First-principles data

Formula & Space group & System & lab value & Theory & Remark & Result \\
\hline
Ta₂Ru₃Pd₃ & Pmmm & palladium-site silver (next to 2 Pd, 6 Ru and 4 Ta), site fraction 1/12 & - & r2SCAN+SOC & doubtful: it includes the strain energy of another functional's geometry & substitution energy 1.31 eV \\
Gd₇RuI₁₂ & R3̄ & - & - & r2SCAN & doubtful: the cell isn't fully relaxed & calculated widest gap near the Fermi level 0.456 eV; calculated gap between filled and empty levels 0.089 eV \\
V₂In(110) slab & I4/mmm & 8.9 Å thick film & - & optB88-vdW & - & density of states within about 0.2 eV of the Fermi level 1.115 states/eV per atom \\
IrCo4 & I4/m & (101) surface, 8.9 Å film & - & r2SCAN & - & density of states within about 0.2 eV of the Fermi level 0.797 states/eV per atom; spin polarisation near the Fermi level -67.87 %; largest spin moment on one atom 2.161 μB \\
YLu3W4N12 & C2 & - & - & SevenNet-l3i5 (machine-learned potential) & - & bulk modulus 106 GPa \\
ordered Sn₀.₅Ge₀.₅S₀.₇₅Se₁.₂₅ & Pm & - & - & LDA & doubtful: the gap is so narrow that the bands may be inverted & hole mass (harmonic mean over directions) 0.432 m_e \\
MgHf₄N₅ & I4/m & - & - & MS-B86bl & doubtful: it includes the strain energy of another functional's geometry & formation energy -1.57 eV per atom \\
IrRh₃(100) slab & I4/mmm & 3.8 Å thick film & - & LDA & - & work function 5.49 eV \\
Pt2CuAl & I4/mmm & neutral Pt vacancy, 32-atom cell, from the pure elements & - & r2SCAN & - & formation energy 1.94 eV \\
melilite-type Be₂Pr₂GeO₇(100) slab & - & 3.8 Å thick film & - & MACE-MPA-0 (machine-learned potential) & not the ground state & surface energy 1.19 J/m² \\
RuSeTe(001) slab & P2₁3 & 12.3 Å thick film & - & rVV10 & - & electron affinity 4.37 eV \\
Ba₃Au & Cmcm & - & - & r2SCAN & - & lattice constant a 4.408 Å; lattice constant b 15.12 Å; lattice constant c 11.80 Å; density 5.144 g/cm³; mean distance to the nearest neighbour 3.313 Å; shortest distance between two atoms 3.268 Å \\
Rh₂CuAl₈(010) slab & C2/m & 13.6 Å thick film & - & AM05 & - & work function 4.16 eV \\
ThPo₂Br₂ & C2/m & bromine-site sulfur, site fraction 1/12 & - & PBEsol & - & density of states within about 0.4 eV of the Fermi level 0.195 states/eV per atom \\
La₆CO₅(010) slab & C2/m & 16.4 Å thick film & - & PBEsol & - & calculated band gap 0.00 eV \\
Fe₆Co₂PtNi & P4mm & - & - & optPBE-vdW & doubtful: it includes the strain energy of another functional's geometry & formation energy -0.02 eV per atom \\
CoZnSb & F4̄3m & antimony-site lead, site fraction 1/8 & - & PBEsol & - & substitution energy 1.06 eV \\
Co₂Pt₃Ni(0001) slab & P3̄m1 & 6.4 Å thick film & - & r2SCAN+rVV10 & - & work function 4.99 eV \\
Hf₃GaN(110) slab & Cmcm & 6.4 Å thick film & - & PBEsol & - & surface energy 2.40 J/m² \\
NbRuCu₄ & F4̄3m & - & - & r2SCAN+rVV10 & - & formation energy -0.03 eV per atom \\
Ba₂LaTaO₆ & R3̄ & barium-site zirconium, site fraction 1/8 & - & r2SCAN & - & substitution energy 3.34 eV \\
Cu₃AgAl₄O₈ & R3̄m & - & - & PBEsol & - & elastic Debye temperature 582.6 K \\
β-niobium subcarbide & P3̄1m & carbon-site nitrogen (site 2 of 2), site fraction 1/9 & - & optPBE-vdW & - & density of states within about 0.4 eV of the Fermi level 0.472 states/eV per atom \\
Au8Ga2Sb & P-1 & neutral Au vacancy (8-fold site), 33-atom cell, from the pure elements & - & PBEsol & - & formation energy 0.32 eV \\
Zn₂NI & Pnma & - & - & HSE06 & - & calculated band gap 2.86 eV \\
SbTaO₄ & Cmc2₁ & - & SbTaO4 (Pnna): volume 13.37 Å³/atom (diffraction) & MACE-MPA-0 (machine-learned potential) & - & volume 14.4 Å³ per atom \\
ZrTi2Nb6 & C2/m & - & - & PBEsol & - & volume 17.7 Å³ per atom \\
Ta₂GaC MAX phase & - & gallium-site tin, site fraction 1/8 & - & r2SCAN+SOC & doubtful: it includes the strain energy of another functional's geometry & substitution energy 0.86 eV \\
LaRuSbO₆ & P312 & ruthenium-site iron, site fraction 1/6 & - & r2SCAN & - & net spin moment of the cell 16 μB; largest spin moment on one atom 4.074 μB \\
ordered Cd₁.₅Hg₂.₅BeSTe₄ & Pm & - & - & HSE06 & - & volume 30.7 Å³ per atom \\
Mg₃HfTi₂N₆(010) slab & C2/m & 9.2 Å thick film & - & HSE06 & - & electron affinity 2.87 eV \\
Zr₄Zn₆Al₃Sn₃ & Fmmm & - & - & LDA & doubtful: it includes the strain energy of another functional's geometry & energy of mixing from Zr2Zn3Al3 and Zr2Zn3Sn3 in the Pmmm structure -29.31 meV/atom \\